First-principles data

Calculations on Mg2CdZnO4 (space group P-4m2) with DD-RSH-CAM+SOC yield a calculated band-gap energy of 4.4 eV.

Calculations on ScAgCd2 (space group Fm-3m) (+1.6% biaxial strain in the (111) plane) with HSEsol yield a calculated band-gap energy of 0.0 eV.

With DFT-r2SCAN, we obtain for GaAl4N2P3 (space group No. 119) ((001) biaxial strain, ε_∥ = +1.6%, ε_⊥ = 0) a calculated minimum vertical band gap of 0.343 eV.

With DFT-r2SCAN, we obtain for PtZnGe4N4 (space group No. 132) a mean atomic volume of 31 Å^3/atom.

With rVV10, we obtain for ordered CaI0.5Cl1.5 (space group No. 8) (remark: doubtful) a hole effective mass m_h* harmonically averaged over directions of 1.032 m_0.

Calculations on Ta3In (space group No. 123) ((100)-plane biaxial strain: +1.2%) with DFT-HSE06 yield a mean atomic volume of 19 Å^3/atom.

With DFT-PBEsol, we obtain for V5Al (space group Cmmm) a longitudinal sound velocity v_l (polycrystalline) of 6.720 km s⁻¹, a polycrystalline transverse sound velocity of 3.319 km s⁻¹ and a Debye characteristic temperature from elastic data of 468.2 K.

With DFT-r2SCAN, we obtain for Au3NbTe4 (space group No. 215) ((110)-plane biaxial strain: -2%) a mass density of 8.218 g/cm³, a mean nearest-neighbor separation of 2.705 angstrom, a shortest Nb–neighbor distance in the first coordination shell of 2.725 angstrom, a maximum first-shell Nb–neighbour separation r_max of 2.725 angstrom and a relative change in the (110) interplanar spacing of 1.506 %.

Calculations on TiZnGe (space group P-6m2) with DFT-PBEsol yield a heat of formation of -0.3 eV per atom.

Calculations on PbZnSSe (space group No. 186) (2 GPa) with DFT (LDA) yield a mean atomic volume of 23 Å^3/atom.

Calculations on cubic scandium nitride with PET-MAD-S 1.6 (machine-learned potential) yield a mean atomic volume of 11 Å^3/atom. As measured, ScN (Fm-3m) has a volume of 10.94 Å³/atom (diffraction).

Calculations on HfZr2S6 (space group P-31m) with rev-vdW-DF2 yield a Tr(κ_L)/3 at 300 K of 7.697 W/(m K), a lattice contribution to the thermal conductivity normal to the c axis at 300 K of 10.47 W/(m K), a c-axis lattice thermal conductivity at 300 K of 2.151 W/(m K) and a directionally averaged lattice thermal conductivity at 300 K without isotope scattering of 7.758 W/(m K).

With DFT-PBEsol, we obtain for Sn2CN4 (space group No. 41) (+1.2% [001] uniaxial strain) a calculated minimum vertical band gap of 1.715 eV.

With r²SCANh+SOC, we obtain for LaAu5F8 (space group No. 119) a mean atomic volume of 18 Å^3/atom.

Calculations on MgLi5 (space group No. 189) (keeping the MgSn5 lattice) with DFT-r2SCAN yield a mean density of states in a window of roughly ±0.2 eV centred on E_F of 0.479 states/eV per atom.

Calculations on Ti3Zn2Sn (space group No. 123) (keeping the Ti3Zn2Ga lattice) with DFT-HSE06 yield a calculated band-gap energy of 0.0 eV.

Calculations on Al3NAs2 (space group I-4m2) (+1.5% uniaxial strain along [110], other dimensions held) with M06-SX yield a calculated band-gap energy of 1.2 eV.

With PET-OMAD-S (machine-learned potential), we obtain for Ta5Sn (space group No. 65) a mean atomic volume of 18 Å^3/atom.

Calculations on ordered Hf0.5Zr0.5O2 (space group No. 65) ((100)-plane biaxial strain: +1%) with DFT-PBEsol yield a lowest Γ-point phonon frequency excluding acoustic modes (imaginary reported as negative) of 106.7 cm-1, a Tr(κ_L)/3 at 300 K of 15.49 W/(m K) and a directionally averaged lattice thermal conductivity at 300 K without isotope scattering of 15.62 W/(m K).

Calculations on Li5CuO4 (space group C2/m) (-0.5% biaxial strain in the (100) plane) with DFT-PBEsol yield a lowest Γ-point phonon frequency excluding acoustic modes (imaginary reported as negative) of 244.2 cm-1.

With LMBJ, we obtain for ordered In0.6Ga0.4P0.4Sb0.6 (space group No. 5) ((010)-plane biaxial strain: -1.6%) a calculated minimum vertical band gap of 0.897 eV.

With r²SCAN+SOC, we obtain for PtGaGe (space group F-43m) a mean atomic volume of 18 Å^3/atom.

Calculations on Li2CdThTe4 (space group No. 10) with CAM-B3LYP yield a calculated minimum vertical band gap of 4.099 eV.

Calculations on CaY2SnO6 (space group No. 146) ((10-10)-plane biaxial strain: +4.5%) with DFT-r2SCAN yield a mean atomic volume of 15 Å^3/atom.